Calculated properties

Within PBE, hexagonal AlUSi (P6/mmm, hexagonal) is found to have a formation energy of -0.11 eV/atom.
Within r2SCAN, Na2Au2In (R-3m) is found to have a net magnetic moment of 0.00 μB/atom.
Within r2SCAN, Fe3ScO6 (R3) is found to have a net magnetic moment of 0.50 μB/atom.
monoclinic CaBeC2O6 (C2, monoclinic) was studied in HSE06, where its computed least direct gap equals 7.48 eV, its density equals 2.57 g/cm³ and its energy above competing phases equals 47 meV/atom.
hexagonal IrBaN (P6_3/mmc, hexagonal) was studied in r²SCAN+rVV10, where its formation energy equals -0.66 eV/atom.
Within HSEsol, LiBe2InTe4 (I-4) is found to have a net magnetic moment of 0.00 μB/atom.
Within r²SCAN+rVV10, tetragonal Pt2CoFe (I4/mmm, tetragonal) is found to have a volume of 13.5 Å³/atom.
Within r2SCAN, Rb5TlO4 (Cmc21) is found to have a computed band gap of 1.73 eV.
Within PBE, orthorhombic CuLaBaS3 (Cmcm, orthorhombic) is found to have a density of 4.74 g/cm³ and a cohesive energy of 4.88 eV/atom.
Within r²SCAN linear response, NaOsO3 (R-3c) is found to have a magnon bandwidth by linear response of 241 meV, a Curie-Weiss temperature by linear response of -624 K and a magnon speed by linear response of 84.1 km/s.
Within PBE, YTiGe (I4/mmm) is found to have a net magnetic moment of 0.52 μB/atom.
Within r2SCAN, trigonal RhThP (P-3m1, trigonal) is found to have a net magnetic moment of 0.00 μB/atom.
rhombohedral Ni6Co11Th2 (R-3m, rhombohedral) was studied in r2SCAN, where its density equals 10.01 g/cm³, its energy above competing phases equals 12 meV/atom, its cohesive energy equals 4.98 eV/atom and its states at Fermi level equals 0.78 per eV per atom.
Within r2SCAN, K3Te7 (Cmmm) is found to have a volume of 39.5 Å³/atom.
cubic antiperovskite Ca3SiO was studied in HSE06, where its computed least direct gap equals 0.44 eV. Measurements on Ca3SiO (Pnma) find a band gap of 0.87 eV (powder, diffuse reflectance).
orthorhombic PdK2P2 (Cmcm, orthorhombic) was studied in r²SCAN+rVV10, where its volume equals 24.0 Å³/atom. As measured, it has a volume of 26.05 Å³/atom (diffraction).